NdBi2O4I (P4/mmm): theory against experiment

Lattice constant c
- lab: 9.611 Å (diffraction)
- calculated, DFT (PBEsol): 9.498 Å

Volume
- lab: 18.84 Å³/atom (diffraction)
- calculated, SevenNet-0 (machine-learned potential): 19.76 Å³/atom
- calculated, DFT (PBEsol): 18.49 Å³/atom
- calculated, DFT (PBE): 19.76 Å³/atom
- calculated, r2SCAN meta-GGA: 19.27 Å³/atom

Lattice constant a
- lab: 3.96 Å (diffraction)
- calculated, DFT (PBEsol): 3.944 Å